First-principles data

LAK run on PbGe₂C [R3m] finished: mean density of states in a window of roughly ±0.2 eV centred on EF = 0.065 states/eV per atom
DFT (PBEsol) run on FeCoPt₂ [Fm3̄m] (remark: not the ground state) finished: V/N = 13 Å3/atom
DFT (r2SCAN) run on rhombohedral NaAsF6 [R-3] finished: theoretical energy band gap = 6.0 eV
PBE+U run on Li₃MnNi₄O₈ [C2/m] finished: a-axis lattice constant = 10.20 Å, unit-cell edge length b = 5.861 Å, unit cell dimension c = 5.887 Å, β (conventional cell) = 125.2 deg
PET-OMat-S (machine-learned potential) run on AuHgPbP₂ [Cm], -1.2% axial strain in the [001] direction finished: E_strained − E_unstrained = 0.298 meV per atom, tension-positive uniaxial stress = -0.352 GPa
DFT (PBEsol) run on B20 RuGe, biaxially strained by -1.5% in the (001) plane (remark: doubtful: the gap is so narrow that the bands may be crossed or inverted) finished: theoretical Eg (direct) = 0.207 eV; vs measured: unstrained RuGe (B20 cubic, P213): band gap 0.15 eV (ceramic, electrical resistivity)
DFT (r2SCAN) run on K₃Na₃Bi₂ [P6̄m2] finished: electron effective mass m* = 0.06 m₀
vdW-DF-cx run on 4H-SiC, initial symmetry P63mc, configuration 2 (remark: doubtful: it includes the strain energy of another functional's geometry) finished: heat of formation = -0.3 eV per atom; vs measured: formation enthalpy -66.6 kJ/mol (4H)